SrRh2Sb2 [P3221, trigonal] / PET-MAD-S 1.6 (machine-learned potential) / cell volume per atom 25 Å³ per atom
VZrS3Se [Cm] / optPBE-vdW / cell volume per atom 22 Å³ per atom
Sr2SeTe [R-3m, rhombohedral] / r²SCAN / cell volume per atom 34 Å³ per atom
NbV2SiC4 [P3m1, trigonal] / MACE-MPA-0 (machine-learned potential) / cell volume per atom 12 Å³ per atom
HfZr2VN2 [Amm2, orthorhombic] / GGA-PBEsol / cell volume per atom 14 Å³ per atom
YCuOSe [P4/nmm, tetragonal] / SevenNet-l3i5 (machine-learned potential) / cell volume per atom 17 Å³ per atom
Ca2Al3 [Fdd2, orthorhombic] / optB86b-vdW / cell volume per atom 24 Å³ per atom
CClN [Pmmn], at 3 GPa / PET-OMAD-S+D3(BJ) (machine-learned potential) / cell volume per atom 15 Å³ per atom; vs measured: CClN (Pmmn) at ambient pressure: volume = 21.63 Å³/atom (diffraction)